- orthorhombic tridymite (SiO2) (space group C2221): M11-L computed energy gap 4.71 eV [experiment: SiO2 (α-quartz, P3121): band gap 8.9 eV]
- HfTiZr2O2 (space group P1), at 6 GPa: WC computed energy gap 0.00 eV
- Ti4NiAg (space group P4/mmm), +2% biaxial strain in the (110) plane, other dimensions held: HSE06 computed energy gap 0.00 eV
- Ga2Te5 (space group C2/m): HSE06 computed energy gap 0.00 eV [experiment: Ga2Te5 (I4/m): smallest direct gap 1.36 eV (film, optical absorption corrected for scattering)]
- C7H5NO5 (space group P-1), (100) plane strained biaxially by -1.6%: DD-r2SCANH computed energy gap 5.11 eV
- Zr2V2C3N (space group R-3m): HSE06 computed energy gap 0.00 eV
- Ti6AlGa2N3 (space group C2/m), using the Zr6AlGa2N3 cell parameters: r2SCAN computed energy gap 0.00 eV
- Sb2AsS2 (space group C2/m): HSEsol computed energy gap 0.58 eV